Computed values

NiFe (Pm-3m); LAK; magnetic moment 1.94 μB per atom [measured: Fe0.5Ni0.5 (alloy, Fm-3m): saturation moment per atom = 1.69 μB (experimental value quoted from Swartzendruber et al.)]
Mn3CuZn4 (Im-3m), -3% biaxial strain in the (111) plane; revPBE; magnetic moment 0.00 μB per atom
SrCu2B2O6 (I4/mcm), +3% biaxial strain in the (100) plane; HSE (remark: not the ground state; doubtful); magnetic moment 0.18 μB per atom
TiV2NbO8 (Pmmm), +1.6% uniaxial strain along [100]; GGA-PBE; magnetic moment 0.24 μB per atom
Ru2ZrN3 (I4/mmm); GGA-PBEsol; magnetic moment 0.20 μB per atom
Mn3S2Se (I-4m2); GGA-PBE (remark: not the ground state); magnetic moment 2.48 μB per atom
CsRbVF6 (Cmcm); r²SCAN; magnetic moment 0.11 μB per atom
Na2Co3F8 (R-3m); GGA-PBEsol; magnetic moment 0.69 μB per atom